Simulation summary

- wurtzite ZnTe (P63mc, #186), Zn-site Fe, 1 in 18: DSH (remark: doubtful) calculated widest gap in the density of states around E_F 2.573 eV, calculated occupied-unoccupied gap 2.573 eV; vs measured: ZnTe (P63mc): band gap = 2.3 eV (nanostructure, micro-photoluminescence of single nanowires at room temperature)
- Nb4InC2Bi (P-6m2, #187), (11-20) surface plane, 4.9 Å film: r2SCAN surface energy σ 1.8 J m⁻²
- Ru3Co3Ge2Si4 (Amm2, #38), neutral vacant Ru site (next to 2 Co, 4 Ge, 4 Ru and 4 Si), 36-atom cell, from the pure elements: optB88-vdW (remark: doubtful: it includes the strain energy of another functional's geometry) ΔE_f 0.3 eV
- Ni5In (Cmmm, #65), (100) surface plane, 3.6 Å film: AM05 work function 4.4 eV